First-principles data

According to r2SCAN+U+rVV10, CuTcO4 (space group Pna21) has a computed least direct gap of 1.56 eV. At the r2SCAN level, cubic InAg₂Th (space group Fm-3m) shows a volume of 22.8 Å³ per atom. At the r2SCAN level, orthorhombic Ir₄OsMnRe₂ (space group Pmma) shows a shear modulus of 187 GPa and a Young's modulus of 472 GPa. At the r2SCAN+rVV10 level, rhombohedral Bi₃Ba₇KSe₃ (space group R3) shows a net magnetic moment of 0.00 μB per atom. At the r2SCAN level, monoclinic Cu₈P₂S₅ (space group Cm) shows a computed band gap of 0.77 eV. At the G0W0@r2SCAN (with r2SCAN's spin-orbit coupling added) level, monoclinic In₂BiO₃F₃ (space group P2/c) shows a computed least direct gap by G0W0 with spin-orbit coupling of 4.09 eV and a computed excess of the least direct gap over the band gap by G0W0 with spin-orbit coupling of 0.00 eV. According to HSE06, trigonal AlSi₄C₄N (space group P3m1) has a computed band gap of 2.43 eV. At the r2SCAN level, triclinic KBa₇Sr₇Cm(O₂)₁₆ (space group P1) shows a bulk modulus of 76 GPa. According to r2SCAN+rVV10, orthorhombic germanium disulfide (space group Ibam) has a volume of 25.7 Å³ per atom. Measurements on GeS2 (I-42d) find a volume of 22.88 Å³/atom (diffraction). According to DD-RSH-CAM with r2SCAN's spin-orbit coupling, triclinic InPb₅Cs₆Br₁₈ (space group P-1) has a computed band gap of 2.45 eV. At the r2SCAN level, tetragonal Cd₄Ni₄FeMn₂ (space group P4/mmm) shows a volume of 16.2 Å³ per atom. At the r2SCAN level, the (10-10) surface of VRe2N2 (space group P63/mmc) shows a work function of 5.34 eV.